DFT results

Crystal, Space group, Case, Functional, Remark, Result, experiment
alpha-gallium mononitride, -, -, AM05+U, -, calculated widest gap near the Fermi level 1.990 eV; calculated gap between filled and empty levels 1.990 eV, "band gap 3.4 eV (wurtzite, at Γ)"
CdBa₂Sb₂, Ibam, "Li on the Cd site, doped with 25% lithium", DFT (PBEsol), -, calculated widest gap near the Fermi level 0.324 eV; calculated gap between filled and empty levels 0.000 eV, -
Zn₃Mg₃S₄Se₂, Cm, -, GW (G₀W₀@r²SCAN), -, calculated widest gap near the Fermi level 3.635 eV; calculated gap between filled and empty levels 3.635 eV, -
rhombohedral barium metatitanate, R3m, -, HSE06 hybrid DFT, -, calculated widest gap near the Fermi level 3.810 eV; calculated gap between filled and empty levels 3.810 eV, BaTiO3 (tetragonal perovskite): band gap 3.2 eV (approximate value)
CrK₃H₆, Fm3̄m, -, DD-RSH-CAM, -, calculated widest gap near the Fermi level 6.524 eV; calculated gap between filled and empty levels 6.524 eV; largest spin moment on one atom 3.158 μB, -
trilithium niobate, I4̄3m, -, GW (G₀W₀@r²SCAN), -, calculated widest gap near the Fermi level 6.281 eV; calculated gap between filled and empty levels 6.281 eV, -
tetragonal perovskite strontium hafnium oxide, -, "Rb on the Sr site, substitution level 1/8", HSE06 hybrid DFT, -, calculated widest gap near the Fermi level 5.479 eV; calculated gap between filled and empty levels 0.000 eV; largest spin moment on one atom 0.080 μB, "undoped SrHfO3 (cubic perovskite, Pm-3m): band gap 6.1 eV"
Zn2MnPN4, Fmm2, "In substituting for Zn, 1 in 8", HSE06 hybrid DFT, -, calculated widest gap near the Fermi level 1.551 eV; calculated gap between filled and empty levels 0.000 eV, -
Sr2SnO4, P42/ncm, "Gd substituting for Sr, 1 in 8", DFT (PBEsol), -, calculated widest gap near the Fermi level 2.471 eV; calculated gap between filled and empty levels 0.000 eV, "undoped Sr2SnO4 (Cmce): optical gap 4.6 eV (roughly, at an unstated temperature, by optical absorption)"
ordered Ge₀.₈Si₀.₂, Cm, "neutral Ge monovacancy (site 2 of 8), 50-atom simulation cell", HSE06 hybrid DFT, -, calculated widest gap near the Fermi level 0.213 eV; calculated gap between filled and empty levels 0.000 eV, "undoped Ge0.8Si0.2 (diamond, random alloy, Fd-3m): band gap 0.85 eV (300 K)"
Nb₂Cu₃O₈, P1̄, -, HSE06 hybrid DFT, not the ground state; doubtful, calculated widest gap near the Fermi level 2.921 eV, "Nb2Cu3O8 (P-1): band gap 2.5 eV (film, 145 nm, 295 K, UV-vis absorption edge)"
dialuminum trisulfide, -, ultrathin sheet, HISS, -, calculated widest gap near the Fermi level 4.680 eV; calculated gap between filled and empty levels 4.680 eV, -
ordered Cd₀.₆Hg₀.₄Se₀.₄Te₀.₆, Cm, "neutral Cd monovacancy (next to 1 Se and 3 Te), 30-atom simulation cell", HSE06 hybrid DFT, -, calculated widest gap near the Fermi level 0.759 eV; calculated gap between filled and empty levels 0.000 eV, -
Fr2NaAsBr6, Fm-3m, -, HSE06 hybrid DFT, -, calculated widest gap near the Fermi level 3.297 eV; calculated gap between filled and empty levels 3.297 eV, -
chalcopyrite magnesium germanium diphosphide, -, "Ag on the Mg site, substitution level 1/10", r2SCAN meta-GGA, -, calculated widest gap near the Fermi level 1.258 eV; calculated gap between filled and empty levels 0.000 eV, "undoped MgGeP2 (sphalerite, F-43m): band gap 2.0 eV"
ordered AlAs₀.₅Sb₀.₅, I4̄2d, "Pb on the Al site, substitution level 1/20", r2SCAN meta-GGA, -, calculated widest gap near the Fermi level 0.980 eV, -
LaSi₂TaO₈, I4̄, "neutral Ta on the Si site (site 2 of 2), 24-atom simulation cell", DFT (PBEsol), -, calculated widest gap near the Fermi level 2.937 eV; calculated gap between filled and empty levels 0.000 eV, -
lime (CaO), -, "Au on the Ca site, substitution level 1/16", DFT-LDA, -, calculated widest gap near the Fermi level 1.921 eV; calculated gap between filled and empty levels 0.000 eV, undoped CaO (Fm-3m): band gap 7.0 eV
3R-silver indium oxide, -, -, PBE0, -, calculated widest gap near the Fermi level 2.338 eV; calculated gap between filled and empty levels 2.338 eV, "band gap 2.05 eV (3-layer polytype, powder, diffuse reflectance)"
Sc2InAl2N5, I4mm, "Ti substituting for Sc (site 2 of 2), 1 in 10", HSE06 hybrid DFT, "doubtful: the cells may differ in a second way, such as a distortion that only some of them made, so their differences needn't come from the stated change", calculated widest gap near the Fermi level 1.146 eV; calculated gap between filled and empty levels 0.000 eV, -
Ga₆Se₅S, -, ultrathin sheet, r2SCAN meta-GGA, -, calculated widest gap near the Fermi level 2.502 eV; calculated gap between filled and empty levels 2.502 eV, -
AlSc₃O₆, R3̄, "P on the O site (site 2 of 2), substitution level 1/24", r2SCAN meta-GGA, -, calculated widest gap near the Fermi level 1.975 eV; calculated gap between filled and empty levels 0.939 eV, -
TaLaCa₂O₆, R3̄, "neutral O monovacancy, 30-atom simulation cell", DFT (PBEsol), -, calculated widest gap near the Fermi level 2.875 eV; calculated gap between filled and empty levels 0.602 eV, -
ordered In₀.₈₇₅Ga₀.₁₂₅As, I4̄m2, -, HSE06 hybrid DFT, -, calculated widest gap near the Fermi level 0.374 eV; calculated gap between filled and empty levels 0.374 eV, -